{"compound": "Li6Nb5WOF35", "space_group": "P1", "system": "(001) surface", "method": "r2SCAN+rVV10", "remark": "from the mean of two unlike faces", "semilocal ionisation energy [eV]": 10.15, "semilocal electron affinity [eV]": 5.68}
{"compound": "orthorhombic germanium monosulfide", "space_group": "Pnma", "method": "r2SCAN+rVV10", "bulk modulus [GPa]": 31, "expt.": "bulk modulus = 40.7 GPa (alpha-SnS type)"}
{"compound": "strontium bromide", "space_group": "Pa-3", "method": "r2SCAN+rVV10", "volume [Å³/atom]": 34.8, "expt.": "SrBr2 (P4/n): volume = 32.08 Å³/atom (diffraction)"}
{"compound": "tantalum tungsten carbide (Ta2WC3)", "space_group": "P63mc", "system": "(10-10) face", "method": "DFT-PBEsol", "work function [eV]": 4.18}